Simulation summary

- SnGeO4 [Cmmm]: HSEsol calculated lowest direct band-gap energy E_dir 2.795 eV
- 2H-GaSb, keeping the AlSb lattice: MS2 calculated lowest direct band-gap energy E_dir 0.247 eV; vs experiment: GaSb (P63mc): band gap = 0.84 eV (nanostructure, monochromated valence EELS onset)
- Bi2Te3, two-dimensional (2D) nanosheet, +1% uniaxial strain along the shortest lattice vector: GGA-PBEsol calculated lowest direct band-gap energy E_dir 1.177 eV
- Sn7ZnO8 [Cm]: HSE06@PBE calculated lowest direct band-gap energy E_dir 1.309 eV
- Mg2SnGeO6 [Cm]: HSE06@PBE calculated lowest direct band-gap energy E_dir 2.151 eV
- WMoS2Se2 [Cm], +0.8% uniaxial strain along [010]: HSE06@PBE calculated lowest direct band-gap energy E_dir 1.822 eV; vs experiment: WMoS2Se2 (alloy, P63/mmc): optical gap = 1.74 eV (nanostructure, UV-Vis absorbance)
- SrPbHf2O6 [P4/mmm]: TPSS calculated lowest direct band-gap energy E_dir 3.325 eV
- AlBN2 [Pmmn], at p = 4 GPa: PBE0@PBE calculated lowest direct band-gap energy E_dir 5.782 eV